Simulation summary

formula  symmetry  case  functional  remark  result  measured
SnSi₄GeC₄  Cm  -  PBE  -  mean Ge–neighbor distance (4 nearest neighbors) 2.338 Å; mean C–neighbor distance (4 nearest neighbors) 2.001 Å  -
TiMoN  I41md  (110) surface, 4.4 Å film  r2SCAN  -  electron work function 3.61 eV  -
24H-cadmium iodide  P3m1  two-dimensional crystal, 1L nanosheet  CHGNet 0.3.0+D3(BJ) (machine-learned potential)  -  cleavage energy 0.22 J/m^2  -
Cu₂HgZn  Pmmm  -  PBE  -  N(E) within ~0.2 eV of EF 0.243 states/eV per atom; average vF 11.89 10⁵ m/s  -
MgCu2ZrC2  P4/mmm  neutral C vacancy, 24-atom cell, from the pure elements  PBEsol  doubtful: it includes the strain energy of another functional's geometry  formation energy -0.18 eV  -
CoAg (112̄0) surface  R3̄m  9.3 Å thick film  PBEsol  -  mean NN distance 2.487 Å; extent of the slab's atomic coordinates along the surface normal 8.304 Å; shortest interatomic distance 2.263 Å  -
SbNbSe₄  -  point defect Pb_Sb in a sheet, +3% in-plane biaxial strain, 25% Pb doping  PBE  -  N(E) within ~0.4 eV of EF 0.257 states/eV per atom  -
BaSrRh₄Ge₄  C2/m  point defect Rhᵢ⁰, supercell size: 30 atoms  PBEsol  -  maximum host-atom displacement Δr_max 0.501 Å  -
NiTi (010) surface  P2₁/m  7.9 Å thick film  PBEsol  -  surface energy γ 2.39 J/m^2  -
2H-WSe2  P63/mmc  -  PBEsol  -  calculated width of the largest electronic gap close to EF 0.865 eV; calculated HOMO-LUMO gap 0.865 eV  band gap = 1.23 eV
HgZnO₂ (112̄0) surface  P3m1  5.1 Å thick film  PBE  -  IP 6.08 eV  -
GeSi₃O₈  P4̄  point defect Ga_Si (site 1 of 2), sublattice concentration 1/6  PBEsol+D3  -  M_tot per cell 1 μ_B; largest local magnetic moment (spin contribution) 0.267 μ_B  -
rhombohedral bismuth selenide  R3̄m  -  HSE06@PBE  -  calculated band gap 0.51 eV  band gap = 0.27 eV (tetradymite, 298 K)
C40 vanadium disilicide (0001) surface  P6₄22  12.6 Å thick film  PBEsol  -  magnetization M 0.14 μB per atom  -
InGaO₂  -  two-dimensional crystal  PBEsol  -  N(E) within ~0.4 eV of EF 0.121 states/eV per atom  -
Sc₂TaNbO₈  C222  -  r2SCAN  -  mean Nb–neighbor distance (6 nearest neighbors) 1.986 Å  -
CdMn₃Te₄  P3̄m1  -  PBE  not the ground state  unit-cell edge length a 4.239 Å; length of lattice vector c 12.71 Å; calculated density 6.614 g cm⁻³; mean NN distance 2.893 Å; shortest interatomic distance 2.849 Å  -
antifluorite Li2Te  Fm-3m  (111) surface, 11.3 Å film  HSE06@PBE  -  conduction band minimum below the vacuum level 1.53 eV  -
In₃PAsSb (100) surface  Imm2  11.1 Å thick film  PBE  -  calculated direct gap Eg,dir 0.425 eV  -
CuBiOTe (100) surface  P4/nmm  10.0 Å thick film  r2SCAN  -  calculated band gap 0.16 eV  bulk CuBiOTe (P4/nmm): band gap = 0.4 eV (optical measurement)
Sc₂GaAlO₆  R3  point defect Al_Ga⁰, supercell size: 40 atoms  LDA  -  calculated width of the largest electronic gap close to EF 4.354 eV; calculated HOMO-LUMO gap 4.354 eV  -
CdZnO₂  P4̄m2  point defect V_Cd⁰, 32-atom supercell, -2.4% in-plane biaxial strain, (001)-oriented in the ordered crystal's frame  PBEsol  -  mean radial displacement of the defect's first coordination shell (positive outward) 0.063 Å; maximum host-atom displacement Δr_max 0.292 Å  -
MgHg₂Zn₃O₆ (100) surface  C2  10.1 Å thick film  PBEsol  -  mean NN distance 1.958 Å; extent of the slab's atomic coordinates along the surface normal 8.537 Å; shortest interatomic distance 1.865 Å  -
Hf5TiC6  C2/m  (100) surface, 4.8 Å film  PBEsol  -  electron work function 3.66 eV  -
CdI2-type hafnium diselenide  -  -  LDA  -  calculated direct gap Eg,dir 1.298 eV  smallest direct gap = 2.02 eV (1T, reflectivity)
RhCuAl4  I422  Zn substituting for Al, 1 in 16  vdW-DF2  -  N(E) within ~0.4 eV of EF 0.419 states/eV per atom  -
GeSc₂SeTe₃  Imm2  -  PBEsol  -  unit-cell edge length a 5.714 Å; unit-cell edge length b 5.802 Å; length of lattice vector c 11.24 Å; calculated density 5.564 g cm⁻³; mean NN distance 2.758 Å; shortest interatomic distance 2.594 Å  -
wurtzite aluminum arsenide (112̄0) surface  P6₃mc  10.0 Å thick film  PBEsol  -  conduction band minimum below the vacuum level 3.98 eV  AlAs (zincblende, F-43m): electron affinity = 3.5 eV (298 K)
LaYTa₂O₈  P2  -  PBEsol  -  direction-averaged hole mass mh (harmonic mean) 2.071 mₑ  -
B6As  R-3m  (0001) surface, 7.9 Å film  PBEsol  -  calculated band gap 1.31 eV  bulk B6As (R-3m): band gap = 3.37 eV (294 K, photoluminescence)
Ti₂GeSi₃  C222  point defect Ga_Si (next to 3 Ge, 6 Si and 5 Ti), sublattice concentration 1/12  PBEsol  -  N(E) within ~0.4 eV of EF 0.396 states/eV per atom  -
CaHgBi  F4̄3m  point defect Hᵢ⁰, supercell size: 24 atoms  PBEsol  -  N(E) within ~0.4 eV of EF 0.500 states/eV per atom  -